monoclinic MoWNi4Si6 in No. 6 was studied in DFT (PBEsol), where its atomic volume equals 13 Å³/atom.

Within HSE06 hybrid DFT, LiSrBi in Pnma is found to have an atomic volume of 29 Å³/atom.

AuAlGeSe4 in C2 was studied in r2SCAN meta-GGA, where its atomic volume equals 25 Å³/atom.

Mg3HgTe2Se2 in Cmm2 was studied in r2SCAN meta-GGA, where its atomic volume equals 30 Å³/atom.

Within r2SCAN meta-GGA, monoclinic Hf3WC4 in No. 12 is found to have an atomic volume of 12 Å³/atom.

monoclinic Bi2In2Ga2Se9 in No. 12 was studied in rev-vdW-DF2, where its atomic volume equals 26 Å³/atom.

Within r2SCAN+SOC, tetragonal Pd2Ag2Al in No. 139 is found to have an atomic volume of 15 Å³/atom.

Zr3Ni4BiAsSb2 in I222 was studied in r2SCAN meta-GGA, where its atomic volume equals 20 Å³/atom.

tetragonal CsNa3La2Ru2O12 in No. 115 was studied in r2SCAN meta-GGA, where its atomic volume equals 15 Å³/atom.

triclinic Fe10CoNi in No. 2 was studied in HSE06 hybrid DFT, where its atomic volume equals 12 Å³/atom.

Within r2SCAN meta-GGA, In4GaAsSb4 in I-4m2 is found to have an atomic volume of 33 Å³/atom.

Within PET-OMat-S (machine-learned potential), La2CoGe2 in C2/m is found to have an atomic volume of 23 Å³/atom.

monoclinic HfTiSe4 in No. 7 was studied in r2SCAN meta-GGA, where its atomic volume equals 22 Å³/atom.

monoclinic Sr4CdInSnSi in No. 8 was studied in DFT (PBEsol), where its atomic volume equals 33 Å³/atom.

As measured, TiRuSi (Ima2) has a volume of 14.16 Å³/atom (diffraction). orthorhombic TiRuSi in No. 62 was studied in DFT (PBEsol), where its atomic volume equals 14 Å³/atom.

tetragonal CoPt4Ni4 in No. 139 was studied in PET-OMat-S (machine-learned potential), where its atomic volume equals 13 Å³/atom.

tetragonal YScZr6Cu4 in No. 107 was studied in BEEF-vdW, where its atomic volume equals 20 Å³/atom.

Within SevenNet-0+D3(BJ) (machine-learned potential), rhombohedral LaAgSeTe in No. 166 is found to have an atomic volume of 29 Å³/atom.

Within r2SCAN meta-GGA, triclinic Ge4Se5O3 in No. 1 is found to have an atomic volume of 23 Å³/atom.

Within PET-OMat-S (machine-learned potential), orthorhombic IrNi2Pd3 in No. 38 is found to have an atomic volume of 14 Å³/atom.

tetragonal FeCoPtNi in No. 119 was studied in PET-OMat-S (machine-learned potential), where its atomic volume equals 12 Å³/atom.

La2Pd4AgGa3 in P-4m2 was studied in DFT (PBEsol), where its atomic volume equals 19 Å³/atom.

Within r2SCAN meta-GGA, cubic TiAuCuIn in No. 216 is found to have an atomic volume of 17 Å³/atom.

tetragonal dysprosium oxychloride in No. 129 was studied in PBEsol+U, where its atomic volume equals 16 Å³/atom.

Within PET-MAD-S 1.6 (machine-learned potential), monoclinic Y4TeSSe4 in No. 8 is found to have an atomic volume of 29 Å³/atom.

Within DFT (PBEsol), orthorhombic Rh5SiGe2 in No. 26 is found to have an atomic volume of 14 Å³/atom.

Within PET-OMat-S (machine-learned potential), tetragonal Pt5SbSi in No. 123 is found to have an atomic volume of 17 Å³/atom.

monoclinic Ti4CoIr3Ge4 in No. 6 was studied in DFT (PBEsol), where its atomic volume equals 15 Å³/atom.

Within r2SCAN meta-GGA, cubic Co4InO8 in No. 216 is found to have an atomic volume of 10 Å³/atom.

Within PET-OMat-S (machine-learned potential), orthorhombic Sc4Ni8Pt8ZnAu3 in No. 42 is found to have an atomic volume of 15 Å³/atom.

Within r2SCAN meta-GGA, CsLiAg2Br4 in I222 (remark: doubtful: two programs disagree under PBEsol) is found to have an atomic volume of 32 Å³/atom.

Within PET-OMAD-S (machine-learned potential), rhombohedral Ti2In2P in No. 166 is found to have an atomic volume of 19 Å³/atom.